Computed values

1. Ta2CSi (space group Pmmn), at 3 GPa: r2SCAN cell length a 3.067 Å, unit-cell edge length b 4.762 Å, unit cell dimension c 7.579 Å, ρ 12.06 g/cm3, mean nearest-neighbor separation 2.239 Å, Ta-site bond distance averaged over the first neighbor shell 2.366 Å
2. ScInO3 (space group R3c), +1% biaxial strain in the (0001) plane: PBEsol cell length a 5.455 Å, unit cell dimension c 14.26 Å, ρ 5.632 g/cm3, mean nearest-neighbor separation 2.081 Å, shortest O–neighbor distance in the first coordination shell 2.067 Å, longest O–neighbour distance in the first coordination sphere 2.279 Å
3. MnSiO3 (space group R3c), at 2.5 GPa: PBEsol cell length a 4.941 Å, unit cell dimension c 12.17 Å, ρ 5.075 g/cm3, mean nearest-neighbor separation 1.850 Å, average of the 6 shortest interatomic distances from the Si site 1.799 Å [expt.: MnSiO3 (rhodonite, P-1) at ambient pressure: density = 3.71 g/cm³ (298 K)]
4. GeBi2Te4 (space group I-4m2): PBEsol cell length a 6.138 Å, unit cell dimension c 12.05 Å, ρ 7.320 g/cm3, mean nearest-neighbor separation 3.003 Å [expt.: GeBi2Te4 (hexagonal, R-3m): density = 7.54 g/cm³ (experimental density)]
5. TiSi (space group Cmmm), +3% biaxial strain in the (100) plane: PBEsol cell length a 3.514 Å, unit-cell edge length b 4.232 Å, unit cell dimension c 3.904 Å, ρ 4.345 g/cm3, mean nearest-neighbor separation 2.626 Å, shortest Si–neighbor distance in the first coordination shell 2.626 Å [expt.: unstrained TiSi (Pnma): density = 4.32 g/cm³ (X-ray)]
6. AuTe2I (space group Pmma), -1% biaxial strain in the (001) plane: PBEsol cell length a 12.27 Å, unit-cell edge length b 4.039 Å, unit cell dimension c 4.781 Å, ρ 8.117 g/cm3, mean nearest-neighbor separation 2.840 Å, shortest I–neighbor distance in the first coordination shell 3.277 Å [expt.: AuTe2I (Pmma): a = 12.579, b = 4.056, c = 4.741 Å (diffraction, on the paper's own axes)]
7. Ti7NiSi8 (space group Cm), at 4 GPa: PBE cell length a 9.856 Å, unit-cell edge length b 7.181 Å, unit cell dimension c 6.477 Å, ρ 4.481 g/cm3, mean nearest-neighbor separation 2.448 Å, shortest Si–neighbor distance in the first coordination shell 2.369 Å
8. Ga5AlN6 (space group P31m), +4.5% biaxial strain in the (0001) plane: PBEsol cell length a 5.735 Å, unit cell dimension c 5.043 Å, ρ 5.313 g/cm3, mean nearest-neighbor separation 1.950 Å, shortest Al–neighbor distance in the first coordination shell 1.907 Å, longest Al–neighbour distance in the first coordination sphere 1.949 Å
9. Ni3Hg2Ga (space group P4/mmm), -0.75% uniaxial strain along [110]: PBE cell length a 2.975 Å, unit cell dimension c 9.948 Å, ρ 12.20 g/cm3, mean nearest-neighbor separation 2.613 Å, shortest Ga–neighbor distance in the first coordination shell 2.485 Å, longest Ga–neighbour distance in the first coordination sphere 2.499 Å
10. SnGe4Se3Te2 (space group R3m): PBEsol cell length a 4.073 Å, unit cell dimension c 51.03 Å, ρ 6.125 g/cm3, mean nearest-neighbor separation 2.781 Å
11. Al2NAs (space group Pmn21), +1% uniaxial strain along [100]: LDA cell length a 3.479 Å, unit-cell edge length b 7.364 Å, unit cell dimension c 4.700 Å, ρ 3.941 g/cm3, mean nearest-neighbor separation 2.022 Å, shortest Al–neighbor distance in the first coordination shell 1.901 Å
12. Mo4S4SeTe3 (space group Pm), +0.5% biaxial strain in the (001) plane: r2SCAN+D3(BJ) cell length a 5.723 Å, unit-cell edge length b 3.331 Å, unit cell dimension c 13.61 Å, ρ 6.233 g/cm3, mean nearest-neighbor separation 2.488 Å, shortest Se–neighbor distance in the first coordination shell 2.543 Å
13. WGeSi (space group Cm): r2SCAN cell length a 8.626 Å, unit-cell edge length b 3.268 Å, unit cell dimension c 12.66 Å, ρ 11.06 g/cm3, mean nearest-neighbor separation 2.614 Å, lattice parameter β (conventional cell) 106.8 °
14. GdLaCo10 (space group Pmmm): PBE+U cell length a 3.938 Å, unit-cell edge length b 4.985 Å, unit cell dimension c 8.697 Å
15. Sb4GaVO10 (space group Cm): PBE cell length a 5.424 Å, unit-cell edge length b 16.41 Å, unit cell dimension c 5.555 Å, ρ 5.157 g/cm3, mean nearest-neighbor separation 1.900 Å, lattice parameter β (conventional cell) 90.03 °
16. LiKBr2 (space group P4/mmm): PBE cell length a 3.777 Å, unit cell dimension c 23.04 Å, ρ 3.120 g/cm3, mean nearest-neighbor separation 3.270 Å